Computed values

InC (#225) by PBEsol → near-Fermi-level density of states (DOS, window half-width ≈ 0.2 eV) 0.505 states/eV per atom, average electron speed at the Fermi level 7.978 10⁵ m/s, shear modulus (VRH average) 64.70 GPa, Young's modulus (Voigt–Reuss–Hill average) 168.8 GPa, elastic stiffness coefficient c11 248.1 GPa, elastic stiffness coefficient c12 92.09 GPa
EuYbMg4Bi4 (C2/m) by SevenNet-0 (machine-learned potential) → compression modulus 30 GPa
ordered PbZr₀.₅Ti₀.₅O₃ (#123), at 2.5 GPa by LAK (remark: doubtful) → hole eff. mass (directional harmonic avg.) 0.510 m0
Ba₂PdO₃ (#71) by r2SCAN → cell volume per atom 18 Å³ per atom [measured: volume = 17.39 Å³/atom (diffraction)]